MACE-MPA-0 (machine-learned potential) gives NbW$_3$Mo (space group Fmm2) a heat of formation of 0.0 eV/atom.
r²SCAN+D3(BJ) predicts that a neutral Hf-on-Sc antisite defect in ScHfCu (space group I4mm) (27-atom supercell) has a mean density of states in a window of roughly ±0.4 eV centred on E$_F$ of 1.066 states/eV per atom.
DSH predicts that S substituting for Te in BeTe (space group F-43m) (6.25% S) has a calculated largest energy gap near the Fermi level of 2.901 eV and a calculated energy separation between the highest filled and lowest empty states of 2.901 eV. As measured, undoped BeTe (F-43m) has a band gap of 2.8 eV.
PBEsol gives Pd$_3$Sn (space group R-3m) a cell volume per atom of 16 Å3/atom. Experiment gives Pd3Sn (Pm-3m) a volume of 15.61 Å³/atom (diffraction).
r2SCAN predicts that a neutral Sr-site vacancy in Sr$_2$CoNbO$_6$ (space group Fm-3m) (40-atom supercell) has a largest atomic spin magnetic moment of 3.182 μ_B.
AM05 predicts that RhAsSe (space group P2$_1$3) (remark: doubtful: it includes the strain energy of another functional's geometry) has a heat of formation of -0.6 eV/atom.
PBEsol predicts that Cd$_4$Al$_{15}$GeAs$_{16}$S$_4$ (space group R3m) (remark: doubtful: the moment doesn't fit the electron count, so bands are partly filled on this k-mesh) has a largest atomic spin magnetic moment of 0.101 μ_B.
LDA gives the (100) face of MnFe$_2$Ni$_3$ (space group C2/m) (7.4 Å thick) a total magnetic moment per atom of 1.8 μ_B/atom.
r2SCAN predicts that Ca2Mg3Ga (space group R-3m) has an a of 6.009 Å and a c of 14.80 Å.
r2SCAN predicts that TiCuSb (space group I4/mmm) has an a of 3.918 Å and a c of 13.48 Å.
r²SCAN+SOC predicts that Pt2Pd2Sn (space group C2/m) has a calculated E$_{gap}$ of 0.0 eV.
PBEsol predicts that a sheet of Pb$_2$SSe (remark: doubtful) has a CBM depth below vacuum of 3.1 eV.